First-principles data

Within PBEsol, AgHg2InSe4 (Ama2) is found to have a calculated band gap of 0.00 eV. ZnBe₄S₂Se₃ (#119) was studied in PBEsol, where its calculated band gap equals 2.56 eV. Bi₂OS₂ (#129) (at 2 GPa) was studied in r2SCAN+D3(BJ), where its calculated band gap equals 1.03 eV. Measurements on Bi2OS2 (P4/nmm) find an optical gap of 0.99 eV (from a Tauc plot that assumes a direct transition, at an unstated temperature, by diffuse reflectance, on a powder). Within HSE06, MgCd₆Te₇ (#160) is found to have a calculated band gap of 1.68 eV.